Ge$_{2}$HfN$_{4}$ (Pm) was studied in DFT-PBE, where its mean atomic volume equals 14.4 Å3/atom.
Nb2V2CN3 (Imm2) (-1.5% uniaxial strain along [001]) was studied in DFT-PBEsol, where its mean atomic volume equals 9.6 Å3/atom.
Within PET-OMat-S+D3(BJ) (machine-learned potential), Al4Te2SeS (P3m1) (-0.8% biaxial strain in the (0001) plane) is found to have a mean atomic volume of 26.2 Å3/atom.
Within PET-OMat-S (machine-learned potential), CaPd5 (P6/mmm) is found to have a mean atomic volume of 18.4 Å3/atom. Experimentally, it has a volume of 16.15 Å³/atom (diffraction).
Within rigid-ion Morse (force field), ordered Ge$_{0.5}$Si$_{0.5}$O$_{2}$ (P6$_{3}$) (remark: doubtful) is found to have a mean atomic volume of 18.9 Å3/atom.
Li2MnCoAs2 (P-4m2) (+0.8% uniaxial strain along [100]) was studied in DFT-PBE (remark: doubtful), where its mean atomic volume equals 15.1 Å3/atom.
AlBN$_{2}$ (Imm2) was studied in r²SCAN+D3(BJ), where its mean atomic volume equals 9.5 Å3/atom.
NiCO$_{3}$ (R$\bar{3}$c) was studied in DFT-PBEsol, where its mean atomic volume equals 8.7 Å3/atom. Measurements on NiCO3 (R-3c) find a volume of 8.98 Å³/atom (diffraction).
Within DFT-r2SCAN, NiPt (P-6m2) is found to have a mean atomic volume of 13.3 Å3/atom.
monoclinic InSe (+1.5% biaxial strain in the (010) plane) was studied in PBE+D3(BJ), where its mean atomic volume equals 26.4 Å3/atom.
Within DFT-PBEsol, GaBP$_{2}$ (P3m1) (+1% biaxial strain in the (0001) plane) is found to have a mean atomic volume of 15.8 Å3/atom.
Within DFT (LDA), Ni$_{2}$GaAs (Pmn2$_{1}$) is found to have a mean atomic volume of 12.8 Å3/atom.
Within PET-OMat-S (machine-learned potential), MoW$_{4}$Ge$_{3}$Si$_{7}$ (Cm) is found to have a mean atomic volume of 14.2 Å3/atom.
Within PET-OMat-S (machine-learned potential), CoNiSe$_{2}$ (P$\bar{3}$m1) (+1% biaxial strain in the (0001) plane) is found to have a mean atomic volume of 15.2 Å3/atom.
Within PET-OMAD-S (machine-learned potential), Ti$_{2}$HfCN$_{2}$ (P3m1) (+1% uniaxial strain along [0001]) is found to have a mean atomic volume of 10.3 Å3/atom.
Within MACE-MPA-0 (machine-learned potential), SrPbRu$_{2}$O$_{6}$ (I$\bar{4}$2m) is found to have a mean atomic volume of 12.7 Å3/atom.
CaMg9Co2 (P6/mmm) was studied in DFT-PBEsol, where its mean atomic volume equals 22.0 Å3/atom.
Within PBE+D3(BJ), Cd$_{3}$S$_{2}$Se (I$\bar{4}$m2) is found to have a mean atomic volume of 26.5 Å3/atom.
Within PET-MAD-S 1.6 (machine-learned potential), YSc$_{2}$InN$_{4}$ (P4mm) (-1.5% biaxial strain in the (001) plane) is found to have a mean atomic volume of 12.4 Å3/atom.
ordered W$_{0.5}$Mo$_{0.5}$S$_{2}$ (P$\bar{6}$m2) was studied in PBE+D3(BJ), where its mean atomic volume equals 17.3 Å3/atom.
InBPBi (Pmm2) was studied in MACE-MPA-0 (machine-learned potential) (remark: doubtful: it relaxed to a cell whose proportions differ from the given one's by over 8%), where its mean atomic volume equals 23.4 Å3/atom.
MgSnN$_{2}$ (R3m) (at 7.5 GPa) was studied in WC, where its mean atomic volume equals 13.4 Å3/atom.
Within PET-OMat-S (machine-learned potential), Sn2GeTe3 (P-3m1) is found to have a mean atomic volume of 30.8 Å3/atom.
HfZrO4 (I-4m2) was studied in DFT-PBEsol, where its mean atomic volume equals 14.0 Å3/atom.
Within PET-OMat-S (machine-learned potential), Ti2Nb2VN5 (I4mm) (+1% biaxial strain in the (100) plane) is found to have a mean atomic volume of 10.3 Å3/atom.
TiSiO$_{4}$ (P2) (+0.75% uniaxial strain along [010]) was studied in DFT-r2SCAN, where its mean atomic volume equals 15.5 Å3/atom.
NiCu$_{4}$Zn$_{5}$ (P4/mmm) (-0.8% biaxial strain in the (001) plane) was studied in PET-OMat-S (machine-learned potential), where its mean atomic volume equals 12.7 Å3/atom.
B$_{2}$NP (C2/m) was studied in DFT (LDA), where its mean atomic volume equals 11.9 Å3/atom.
Pb2TiSnO6 (P4mm) (-1.2% uniaxial strain along [001]) was studied in MACE-MPA-0 (machine-learned potential), where its mean atomic volume equals 13.7 Å3/atom.
Within PET-OMat-S (machine-learned potential), LuPtCd$_{2}$ (P4/mmm) is found to have a mean atomic volume of 20.9 Å3/atom.
Within DFT-PBEsol, CaLa2CrO6 (R-3) is found to have a mean atomic volume of 12.9 Å3/atom.
Within DFT-r2SCAN, RbCeOSe (Pmm2) is found to have a mean atomic volume of 31.7 Å3/atom.